Simulation summary

VW₂GeSi₅(100) surface [Fmm2], 6.8 Å film by HISS → theoretical band gap 0.00 eV
SrMg₅In₂(010) surface [Immm], 4.3 Å film by PET-OMat-S (machine-learned potential) → surface energy γ 0.57 J m-2
Ga₅SbAs₂Se₃ [Pmm2] by mTASK → average electron effective mass 0.13 m_0
HfZrCSi(110) surface [P4/mmm], 5.0 Å film by HSE06 hybrid DFT → theoretical band gap 0.00 eV
Y6ZnTe3S2 [C2/m], I substituting for Te (site 1 of 2), 1 in 9 by r2SCAN meta-GGA → cell length a 7.146 Å, lattice constant b 12.35 Å, lattice constant c 7.457 Å, mean dopant–neighbour distance over the 6 closest atoms 3.206 Å, relative change in volume per atom 0.221 %
MgIn₂HfO₆ [R3] by HSE06 hybrid DFT → theoretical largest energy gap near the Fermi level 4.181 eV, theoretical energy of the lowest unoccupied state relative to the highest occupied state 4.181 eV
GaCl [C2/m], sheet, 3 layers by rVV10 (remark: doubtful: the gap is so narrow that the bands may be inverted) → reciprocal of the direction-averaged inverse hole effective mass 0.042 m_0
Hf₄CoBi₂ [C2/c], substitutional iridium impurity at the cobalt site (Ir_{Co}), 1 in 4 by r2SCAN meta-GGA → DOS within ~0.4 eV of E_F 0.656 states/eV per atom
SrCo₂Sb₂(101) surface [I4/mmm], 12.0 Å film by PBEsol+DMFT → largest local d moment surviving at long times in the paramagnet 1.166 Bohr magnetons, largest instantaneous d-shell magnetic moment 1.627 Bohr magnetons, effective mass enhancement 2.854
SrSn2Se3 [P-3m1], (10-10) surface, 7.4 Å film by HSEsol → EA 4.35 eV
HoIn₃ [Pm3̄m] by HSE06 hybrid DFT → DOS within ~0.2 eV of E_F 0.419 states/eV per atom, spin polarisation of the electronic states near the Fermi level -2.68 %, highest spin moment of any atom 4.059 Bohr magnetons [experiment: ordered moment = 9 μB (for Ho, ground-state magnetic structure)]
CsHSe(112̄0) surface [R3m], 8.4 Å film by DFT-LDA → surface energy γ 0.24 J m-2
WMo₂Al [P4₂/mmc], neutral molybdenum-site vacancy (V_{Mo}), 32-atom cell by r2SCAN meta-GGA → average nearest-neighbor outward relaxation at the defect site -0.006 Å, max. displacement of host atoms 0.105 Å
Zr₂TiGa₂(100) surface [P4/mbm], 7.0 Å film by r²SCAN+D3(BJ)-ATM → surface energy γ 2.36 J m-2
D03 Mn₃Si, substitutional palladium impurity at the silicon site (Pd_{Si}), 1 in 8 by DFT (PBEsol) (remark: doubtful: the cells may differ in a second way, such as a distortion that only some of them made, so their differences needn't come from the stated change) → substitutional energy 3.00 eV
Sc₂NiAl, (110) film, about 9 Å thick, with Ga for the outermost Al by DFT (PBEsol) → average nearest-neighbor distance ⟨d_NN⟩ 2.623 Å, thickness excluding van der Waals radii 6.903 Å, nearest-neighbour separation between a substitutional atom and the host film 2.864 Å